IrLaSi₃ (space group #107) (-1.5% isotropic strain within the (110) plane) was studied in GGA-PBEsol (remark: without LO-TO splitting), where its maximum zone-center phonon frequency (no LO-TO splitting) equals 400 cm^-1.
Within GGA-PBEsol, gamma-Ge3N4 (space group Fd-3m) (remark: without LO-TO splitting) is found to have a maximum zone-center phonon frequency (no LO-TO splitting) of 826 cm^-1. Experiment gives it a highest zone-centre phonon of 856 cm⁻¹ (powder, Raman spectroscopy).
Within MACE-MPA-0 (machine-learned potential), Cu₃AgO₈ (space group #38) (remark: doubtful: it relaxed to a cell whose proportions differ from the given one's by over 8%; without LO-TO splitting) is found to have a maximum zone-center phonon frequency (no LO-TO splitting) of 521 cm^-1.
Within PET-MAD-S 1.6+D3(BJ) (machine-learned potential), GaAl7P8 (space group R3m) (remark: without LO-TO splitting) is found to have a maximum zone-center phonon frequency (no LO-TO splitting) of 488 cm^-1.
Y3Sc2Al3N8 (space group Cm) was studied in PET-OMat-S (machine-learned potential) (remark: without LO-TO splitting), where its maximum zone-center phonon frequency (no LO-TO splitting) equals 724 cm^-1.
Within GGA-PBE, wurtzite InN (space group P63mc) (remark: without LO-TO splitting) is found to have a maximum zone-center phonon frequency (no LO-TO splitting) of 538 cm^-1. In experiments on InN (F-43m), the highest zone-centre phonon is 457 cm⁻¹ (film, Raman scattering).
Within SevenNet-l3i5 (machine-learned potential), Zn₅CdSTe₅ (space group #156) (remark: without LO-TO splitting) is found to have a maximum zone-center phonon frequency (no LO-TO splitting) of 279 cm^-1.
2H-MoTe2 (space group P63/mmc) was studied in r2SCAN+rVV10 (remark: without LO-TO splitting), where its maximum zone-center phonon frequency (no LO-TO splitting) equals 292 cm^-1. In the lab, it shows a highest zone-centre phonon of 290 cm⁻¹ (micro-Raman).
Within GGA-PBEsol, GaZnPS (space group #160) ((0001)-plane biaxial strain: -1.5%, cell clamped out of plane) (remark: without LO-TO splitting) is found to have a maximum zone-center phonon frequency (no LO-TO splitting) of 387 cm^-1.
NbTiBa₂O₆ (space group #123) was studied in GGA-PBEsol (remark: without LO-TO splitting), where its maximum zone-center phonon frequency (no LO-TO splitting) equals 598 cm^-1.
Within GFN1-xTB (tight binding), In₆PAs₅ (space group #156) (+2.4% isotropic strain within the (0001) plane) (remark: without LO-TO splitting) is found to have a maximum zone-center phonon frequency (no LO-TO splitting) of 330 cm^-1.
ReO3-type WO₃ ((001)-plane biaxial strain: +2.4%, cell clamped out of plane) was studied in r²SCAN (remark: without LO-TO splitting), where its maximum zone-center phonon frequency (no LO-TO splitting) equals 565 cm^-1.
hexagonal Y₂O₃ (space group #164) was studied in GGA-PBEsol (remark: without LO-TO splitting), where its maximum zone-center phonon frequency (no LO-TO splitting) equals 505 cm^-1. Measurements on Y2O3 (Ia-3) find a highest zone-centre phonon of 592 cm⁻¹ (powder, Raman).
HfZrS2Se2 (space group P-3m1) (+1% biaxial strain in the (0001) plane) was studied in PBE+D3(BJ) (remark: without LO-TO splitting), where its maximum zone-center phonon frequency (no LO-TO splitting) equals 311 cm^-1.
Within MACE-MPA-0 (machine-learned potential), Zr₂BiNaO₆ (space group #225) (remark: without LO-TO splitting) is found to have a maximum zone-center phonon frequency (no LO-TO splitting) of 834 cm^-1.
ordered Ge₀.₇₅Si₀.₂₅ (space group #164) ([0001] axis strained by +1.6%, remaining dimensions unchanged) was studied in GGA-PBE (remark: without LO-TO splitting), where its maximum zone-center phonon frequency (no LO-TO splitting) equals 379 cm^-1.